Simulation summary

GGA-PBEsol predicts that Ni2GeSi (P21/m) has an electronic DOS in a window of about ±0.2 eV centered on the Fermi energy of 0.276 states/eV per atom.
SevenNet-0 (machine-learned potential) predicts that Hf4Co4Si7 (I4/mmm) (biaxially strained by +3% in the (001) plane) has an E_strain of 23.50 meV atom⁻¹ and an average in-plane stress (tensile positive) of 8.716 GPa.
PET-OMAD-S (machine-learned potential) predicts that TiWO4 (Pmmm) (remark: without LO-TO splitting) has a top zone-centre optical mode of 741 cm⁻¹.
LDA gives hcp Cu (P63/mmc) a lowest optical-branch frequency at the BZ center (negative for an imaginary mode) of 115.8 cm⁻¹.
GGA-PBEsol predicts that an isolated sheet of SnSSe (remark: doubtful) has a VBM depth below vacuum of 6.31 eV.
PBE+D3(BJ) gives TiMo2ReS8 (Imm2) (+0.5% uniaxial strain along [100]) an electronic DOS in a window of about ±0.4 eV centered on the Fermi energy of 0.186 states/eV per atom, an E_strain of 0.217 meV atom⁻¹ and a uniaxial stress σ (positive in tension) of 1.010 GPa.
Measurements on unstrained MoO3 (Pnma) find a volume of 12.68 Å³/atom (diffraction). rev-vdW-DF2 gives MoO3 (Cmcm) (biaxially strained by -0.8% in the (010) plane) a V/N of 12.7 Å^3/atom.
PW91 predicts that Cd2Y (P6/mmm) (ε_biax = +4.5% in the (11-20) plane, all other strains zero) has a calculated energy band gap of 0.00 eV.
GFN1-xTB (tight binding) gives BiTe (P-3m1) (ε_biax = -3% in the (0001) plane, all other strains zero) an E_strain of 28.95 meV atom⁻¹ and an average in-plane stress (tensile positive) of -5.333 GPa.
r²SCAN+SOC predicts that an isolated sheet of WSSe (biaxially strained in plane by -1%) has an E_strain of 3.446 meV atom⁻¹ and an average in-plane stress (tensile positive) of -1.800 N/m.
EAM (force field) gives hcp Ag (uniaxial strain ε = -0.5% along [0001]) (remark: without LO-TO splitting) a top zone-centre optical mode of 169 cm⁻¹.
r²SCAN gives ReV3 (P4/mmm) (at the lattice parameters of Mo3Re) a mean nearest-neighbor separation of 2.718 Å and an average nearest-neighbor distance at the 8-coordinate V site of 2.718 Å.